Formula, Space group, Case, experimental value, Theory, Remark, Result
monoclinic magnesium zinc oxide (MgZnO₂), "Cm, #8", "biaxial ε_∥ = +3%, (001) plane", -, rigid-ion Morse (force field), -, mean atomic volume 12.1 Å³/atom
monoclinic scandium indium nitride (Sc₂InN₃), "C2/m, #12", "biaxial ε_∥ = -2.4%, (001) plane", -, SevenNet-0 (machine-learned potential), -, strain energy per atom 15.42 meV atom⁻¹; average in-plane stress (tensile positive) -9.104 GPa
tetragonal scandium aluminum nitride (ScAlN₂), "P4/mmm, #123", -, -, GW (G0W0 from PBEsol), -, calculated band gap 1.77 eV
2H-YCuO₂, -, -, -, r2SCAN meta-GGA, -, static dielectric constant ε_0 10.3
tetragonal lutetium palladium silicide (Lu₂Pd₂Si), "P4/mbm, #127", -, -, r2SCAN meta-GGA, -, formation energy from the elements -0.79 eV/atom
rhombohedral iron cobalt lead silicide (Fe₂Co₄PbSi), "R3̄m, #166", "biaxial ε_∥ = -0.5%, (0001) plane", -, RPBE, -, density of states within about 0.2 eV of the Fermi energy 0.639 states/eV per atom; spin polarization around the Fermi energy -28.93 %; maximum local spin moment 2.749 μ_B
BaCO3, C2/m, -, -, PBE+D4, doubtful: it includes the strain energy of another functional's geometry, energy relative to the Pnma phase 32.31 meV atom⁻¹
trigonal ReWS₃Te, "P3m1, #156", -, -, WC, -, density of states within about 0.2 eV of the Fermi energy 0.444 states/eV per atom
orthorhombic Y₂Pd₈GaAl intermetallic, "Cmmm, #65", -, -, PET-OMat-S (machine-learned potential), -, wavenumber of the lowest-lying optical phonon at the Brillouin zone centre (negative if imaginary) 36.29 1/cm
monoclinic indium aluminum nitride (In₃AlN₄), "Pm, #6", -, -, HSE03, -, calculated band gap 1.23 eV
tetragonal SiO₂, "I4/mmm, #139", -, "SiO2 (amorphous): electron mass 0.5 m_e (film, tunnelling effective mass, thermally grown thin oxide, Fowler-Nordheim tunnelling)", GLLB-SC, -, m_e* 0.63 mₑ
orthorhombic RuGeO₄, "Cmmm, #65", -, -, LAK, doubtful: it includes the strain energy of another functional's geometry, formation energy from the elements -1.52 eV/atom
CrN, I4/mmm, "+2.4% biaxial strain in the (001) plane, other dimensions held", -, r2SCAN meta-GGA, -, net magnetic moment μ 0.00 μB per atom
RuMo2Si6, P-3m1, at 6 GPa, -, MACE-MPA-0 (machine-learned potential), -, mean atomic volume 14.3 Å³/atom
rhombohedral CoZnOTe, "R3m, #160", "biaxial ε_∥ = -0.5%, (0001) plane", -, SevenNet-l3i5 (machine-learned potential), -, mean atomic volume 16.1 Å³/atom
rhombohedral indium gallium aluminum nitride (InGaAl₃N₅), "R3m, #160", "biaxial ε_∥ = -2%, (0001) plane", -, DFT (PBE), -, mean atomic volume 11.5 Å³/atom
Hf₃Se₅Te, -, "nanosheet, uniaxial Δa/a_0 = +1.6%, with a the shortest lattice vector", -, DFT-LDA, -, electron affinity 5.18 eV
trigonal Hf₂ZrSe₃Te₃, "P3m1, #156", "biaxial ε_∥ = -1%, (0001) plane", -, PBE+D3(BJ), -, mean atomic volume 26.1 Å³/atom
cubic Pt₂AuSn intermetallic, "Fm3̄m, #225", at the lattice parameters of Ni₂AuSn, -, DFT (PBE), -, mean nearest-neighbour distance 2.688 Å; average distance from the Pt site to its 8 nearest neighbors 2.688 Å
CoGe, F-43m, -, -, LAK, doubtful: it includes the strain energy of another functional's geometry, formation energy from the elements 0.84 eV/atom
YGaAl2N4, P-42m, +5.4% shear strain between [110] and [001], -, PET-MAD-S 1.6 (machine-learned potential), -, strain energy per atom 10.62 meV atom⁻¹; shear stress component 4.991 GPa
α-SnO, -, "biaxial ε_∥ = +1.2%, (001) plane", -, rev-vdW-DF2, -, strain energy per atom 2.337 meV atom⁻¹; average in-plane stress (tensile positive) 1.893 GPa
Zr3N, R-3c, -0.75% biaxial strain in the (0001) plane, -, LDA (VWN), -, total DOS at the Fermi energy 0.844 states/eV per atom
rhombohedral LiHgAs₃O₆, "R3, #146", -, -, DFT-LDA, -, m_e* 0.84 mₑ
monoclinic Sn₄S₂SeTe, "C2/m, #12", "biaxial ε_∥ = +0.5%, (100) plane", -, r2SCAN meta-GGA, -, strain energy per atom 0.286 meV atom⁻¹; average in-plane stress (tensile positive) 0.365 GPa
delafossite ScCuO2, R-3m, -, volume 12.75 Å³/atom (diffraction), r2SCAN meta-GGA, -, mean atomic volume 12.8 Å³/atom
gray selenium (Se), -, under 4 GPa, "Se (trigonal, P3121) at ambient pressure: highest zone-centre phonon 233 cm⁻¹ (vibrational spectroscopy)", PBE+D3(BJ), without LO-TO splitting, highest phonon wavenumber at q = 0 (without LO–TO splitting) 201 1/cm
Ta3Ge5, Pmmm, -, -, DFT (PBE), -, formation energy from the elements -0.01 eV/atom
orthorhombic DyVCr₁₁ intermetallic, "Imm2, #44", -, -, DFT (PBE), -, cell length a 4.757 Å; length of lattice vector b 8.688 Å; c lattice constant 8.329 Å
Zr3Ge3N8, R3, -, -, DFT (PBEsol), -, mass density 5.743 g cm⁻³; mean nearest-neighbour distance 1.906 Å; cell length a 9.408 Å; c lattice constant 6.830 Å; average distance from the Zr site to its 4 nearest neighbors 2.114 Å
HfTiZr2O8, I-42m, -, -, DFT (PBE), -, calculated lowest direct bandgap 3.520 eV
orthorhombic NaTiSSe, "Pmm2, #25", "biaxial ε_∥ = +1%, (001) plane", -, HSE06 hybrid DFT, -, maximum local spin moment 0.965 μ_B